DFT results

Q: What does PET-OMat-S (machine-learned potential) give for PbSb (space group Fm3̄m, cubic) (remark: without LO-TO splitting)?
A: The ω_max(Γ) is 64 cm-1.

Q: What does PET-OMat-S (machine-learned potential) give for Pt₃Co₂Ni (space group Cmmm, orthorhombic) (remark: without LO-TO splitting)?
A: The ω_max(Γ) is 224 cm-1.

Task: estimate the r2SCAN+rVV10 result for ordered In₀.₅Ga₀.₅Se₀.₅Te₀.₅ (space group P3̄m1, trigonal) ((0001) biaxial strain, ε = +2%) (remark: without LO-TO splitting).
Answer: ω_max(Γ) 243 cm-1

Task: estimate the PBEsol result for W₂MoSi₆ (space group C222, orthorhombic) ((001) biaxial strain, ε = -1%) (remark: without LO-TO splitting).
Answer: ω_max(Γ) 427 cm-1

Q: What does PBEsol give for CsAgFCl (space group P4/mmm, tetragonal) (remark: without LO-TO splitting)?
A: The ω_max(Γ) is 325 cm-1.

Task: estimate the SevenNet-l3i5 (machine-learned potential) result for ordered Hf₀.₂₅Zr₀.₇₅O₂ (space group C2/m, monoclinic) (remark: without LO-TO splitting).
Answer: ω_max(Γ) 752 cm-1

Task: estimate the PBE result for ScGaN2 (space group P3m1) (-1% biaxial strain in the (11-20) plane) (remark: without LO-TO splitting).
Answer: ω_max(Γ) 607 cm-1

Task: estimate the PET-MAD-S 1.6+D3(BJ) (machine-learned potential) result for lanthanum orthoniobate (space group I4₁/a, tetragonal) ((001) biaxial strain, ε = +0.5%) (remark: without LO-TO splitting).
Answer: ω_max(Γ) 759 cm-1
Measurements on unstrained LaNbO4 (monoclinic fergusonite, C2/c) find a highest zone-centre phonon of 803.4 cm⁻¹ (powder, 300 K, Raman spectroscopy).

Task: estimate the AM05 result for a sheet of ReTe2 (remark: without LO-TO splitting).
Answer: ω_max(Γ) 218 cm-1

Task: estimate the PBEsol result for ordered ZrSi₀.₅Ge₀.₅ (space group Pmmm, orthorhombic) (remark: without LO-TO splitting).
Answer: ω_max(Γ) 328 cm-1

Q: What does SevenNet-0 (machine-learned potential) give for FeCoNi₂ (space group Pmm2, orthorhombic) (remark: without LO-TO splitting)?
A: The ω_max(Γ) is 264 cm-1.

Q: What does SevenNet-l3i5 (machine-learned potential) give for MgLaScO₄ (space group I4mm, tetragonal) (remark: without LO-TO splitting)?
A: The ω_max(Γ) is 791 cm-1.

Task: estimate the PET-OMat-S (machine-learned potential) result for TiVHg (space group I4mm, tetragonal) (remark: without LO-TO splitting).
Answer: ω_max(Γ) 261 cm-1

Q: What does PBE give for wurtzite MgO (space group P63mc) (+1% biaxial strain in the (10-10) plane) (remark: without LO-TO splitting)?
A: The ω_max(Γ) is 519 cm-1.
When unstrained MgO (rocksalt, Fm-3m) is measured, the highest zone-centre phonon is 401 cm⁻¹ (powder, IR absorption).

Task: estimate the r2SCAN result for titanium monosilicide (space group Cmmm, orthorhombic) (shear strain of +3.38% between the [010] and [001] directions) (remark: without LO-TO splitting).
Answer: ω_max(Γ) 370 cm-1

Q: What does PBEsol give for TaW₂ (space group I4/mmm, tetragonal) (remark: without LO-TO splitting)?
A: The ω_max(Γ) is 210 cm-1.

Task: estimate the rev-vdW-DF2 result for AlB2N3 (space group P63/mcm) (remark: without LO-TO splitting).
Answer: ω_max(Γ) 1188 cm-1

Q: What does PBEsol give for Co₂ZrSi₂ (space group I4/mmm, tetragonal) (-2.25% strain along [110], no Poisson relaxation) (remark: without LO-TO splitting)?
A: The ω_max(Γ) is 529 cm-1.

Task: estimate the Stillinger-Weber (force field) result for a 2D slab of molybdenum(IV) telluride (remark: without LO-TO splitting).
Answer: ω_max(Γ) 331 cm-1

Q: What does SevenNet-l3i5 (machine-learned potential) give for MnFe₂Pd₄Ni₅ (space group Pmm2, orthorhombic) (remark: without LO-TO splitting)?
A: The ω_max(Γ) is 308 cm-1.

Task: estimate the PET-OMat-S (machine-learned potential) result for LiPSe₂ (space group C2/m, monoclinic) (remark: without LO-TO splitting).
Answer: ω_max(Γ) 382 cm-1

Q: What does CHGNet 0.3.0 (machine-learned potential) give for LaZn (space group Pm3̄m, cubic) (with the lattice vectors of YZn) (remark: without LO-TO splitting)?
A: The ω_max(Γ) is 119 cm-1.

Q: What does PET-OMAD-S (machine-learned potential) give for Y₃Al₂BN₆ (space group P3m1, trigonal) (remark: without LO-TO splitting)?
A: The ω_max(Γ) is 1205 cm-1.

Task: estimate the SevenNet-l3i5 (machine-learned potential) result for RuCoAg2 (space group Fm-3m) (remark: without LO-TO splitting).
Answer: ω_max(Γ) 192 cm-1